DFT results

GGA-PBEsol gives rhombohedral LaIr3 in R-3m (under uniaxial strain of +2% in the [1-100] direction) a V/N of 18 Å³ per atom.
PBE+U predicts that tetragonal K3CaNi2F9 in P4/mmm has a V/N of 15 Å³ per atom.
GGA-PBEsol gives rhombohedral TiW in R3 a V/N of 16 Å³ per atom.
DFT-LDA gives graphite (C) in P63/mmc (+3% biaxial strain in the (0001) plane) a V/N of 9 Å³ per atom. Measurements on unstrained C (P63/mmc) find a volume of 8.82 Å³/atom (diffraction).
GGA-PBE predicts that L12 Fe3Au has a V/N of 14 Å³ per atom.
PET-OMat-S (machine-learned potential) gives LaNiO3 in Pm-3m a V/N of 12 Å³ per atom. Experimentally, LaNiO3 (R-3c) has a volume of 11.25 Å³/atom (diffraction).
GGA-PBEsol gives rhombohedral Y2TeO6 in R-3 a V/N of 17 Å³ per atom. In experiments on Y2TeO6 (P212121), the volume is 13.08 Å³/atom (293 K, diffraction).
GGA-PBEsol gives rhombohedral Ti5CN4 in R-3m a V/N of 9 Å³ per atom.
GGA-PBE predicts that Pb4SSeTe2 in Pmm2 (-1.6% biaxial strain in the (001) plane) has a V/N of 31 Å³ per atom.
PBE+D3 predicts that trigonal ordered AlP0.5As0.5 in P3m1 ((11-20) in-plane biaxial strain of -1.5%) has a V/N of 21 Å³ per atom.
PET-OMat-S (machine-learned potential) gives cubic CaZrO3 in Pm-3m (at 2.5 GPa) a V/N of 14 Å³ per atom. In the lab, CaZrO3 (Pm-3m) at ambient pressure shows a volume of 12.99 Å³/atom (diffraction).
PBE+D3(BJ) predicts that Bi4S3Te3 in R3m has a V/N of 29 Å³ per atom.
GGA-PBE gives cubic TiTaRuCu in F-43m a V/N of 15 Å³ per atom.
r²SCAN predicts that MgZn7S6Se2 in P3m1 has a V/N of 21 Å³ per atom.
PW91 gives hexagonal LiMg2 in P63/mmc (under uniaxial strain of +2% in the [0001] direction) a V/N of 22 Å³ per atom.
GGA-PBE predicts that orthorhombic PtNi5 in Cmmm (treated as non-magnetic) has a V/N of 12 Å³ per atom.